{"compound": "In3GaN4", "space_group": "#156", "method": "DFT-PBE", "mean atomic volume [Å^3/atom]": 15.0}
{"compound": "L12 TiPd3", "space_group": "#221", "method": "DFT-PBEsol", "mean atomic volume [Å^3/atom]": 14.5, "expt.": "volume = 13.94 Å³/atom (diffraction)"}
{"compound": "KNiF3", "space_group": "#123", "system": "under an applied pressure of 1.5 GPa", "method": "DFT-r2SCAN", "mean atomic volume [Å^3/atom]": 12.6}
{"compound": "NbNiGe2Si2", "space_group": "#5", "system": "under an applied pressure of 20 GPa", "method": "DFT-PBEsol", "mean atomic volume [Å^3/atom]": 13.0}
{"compound": "Pb2GaNbO6", "space_group": "#123", "method": "AM05", "mean atomic volume [Å^3/atom]": 12.5}
{"compound": "Cr2O3", "space_group": "R-3c", "method": "rigid-ion Morse (force field)", "mean atomic volume [Å^3/atom]": 9.8, "expt.": "volume = 9.62 Å³/atom (diffraction)"}
{"compound": "In2Ga2S2TeSe", "space_group": "P31m", "method": "PET-MAD-S 1.6+D3(BJ) (machine-learned potential)", "mean atomic volume [Å^3/atom]": 26.8}
{"compound": "Mo2TeS3", "space_group": "Cm", "system": "+2% uniaxial strain along [001]", "method": "CHGNet 0.3.0+D3(BJ) (machine-learned potential)", "mean atomic volume [Å^3/atom]": 18.7}
{"compound": "Ge2Sn", "space_group": "#156", "system": "-1.5% biaxial strain parallel to (0001)", "method": "DFT-PBE", "mean atomic volume [Å^3/atom]": 27.3}
{"compound": "awaruite (Ni3Fe)", "method": "DFT-PBEsol", "mean atomic volume [Å^3/atom]": 10.6, "expt.": "volume = 11.14 Å³/atom (diffraction)"}
{"compound": "ZrSnO4", "space_group": "#65", "system": "-2% biaxial strain parallel to (010)", "method": "MACE-MPA-0 (machine-learned potential)", "mean atomic volume [Å^3/atom]": 12.6}
{"compound": "RbCaClI2", "space_group": "#123", "system": "under an applied pressure of 4 GPa", "method": "MACE-MPA-0+D3(BJ) (machine-learned potential)", "mean atomic volume [Å^3/atom]": 35.0}
{"compound": "YGaAlN3", "space_group": "#4", "method": "DFT-PBE", "mean atomic volume [Å^3/atom]": 13.1}
{"compound": "SrCaRh3O8", "space_group": "#160", "method": "MACE-MPA-0 (machine-learned potential)", "mean atomic volume [Å^3/atom]": 13.7}
{"compound": "Ti2Si3C5", "space_group": "#156", "method": "PET-OMat-S (machine-learned potential)", "mean atomic volume [Å^3/atom]": 11.6}
{"compound": "cubic HfO2", "space_group": "Fm-3m", "system": "at 3 GPa", "method": "DFT-r2SCAN", "mean atomic volume [Å^3/atom]": 10.7, "expt.": "HfO2 (Fm-3m) at ambient pressure: volume = 11.15 Å³/atom (diffraction)"}
{"compound": "CdZn5O6", "space_group": "#156", "system": "under an applied pressure of 8 GPa", "method": "PET-OMat-S (machine-learned potential)", "mean atomic volume [Å^3/atom]": 12.3}
{"compound": "Gd2CuO4", "space_group": "#139", "method": "MACE-MPA-0 (machine-learned potential)", "mean atomic volume [Å^3/atom]": 13.0, "expt.": "volume = 12.75 Å³/atom (diffraction)"}
{"compound": "Al2SeS", "space_group": "#160", "method": "PBE+D3(BJ)", "mean atomic volume [Å^3/atom]": 22.9}
{"compound": "SnSiGe2", "space_group": "P3m1", "system": "+2% biaxial strain in the (0001) plane", "method": "GFN1-xTB (tight binding)", "mean atomic volume [Å^3/atom]": 26.3}
{"compound": "TiGa2", "space_group": "#191", "method": "SCAN", "mean atomic volume [Å^3/atom]": 15.3}
{"compound": "GaBN2", "space_group": "#189", "method": "DFT (LDA)", "mean atomic volume [Å^3/atom]": 10.9}
{"compound": "t-Se", "system": "under an applied pressure of 3 GPa", "method": "PBE+D3(BJ)", "mean atomic volume [Å^3/atom]": 22.3, "expt.": "Se (P3221) at ambient pressure: volume = 27.10 Å³/atom (diffraction)"}
{"compound": "HfTiCSi", "space_group": "#160", "system": "+1.5% biaxial strain parallel to (0001)", "method": "CHGNet 0.3.0 (machine-learned potential)", "mean atomic volume [Å^3/atom]": 14.7}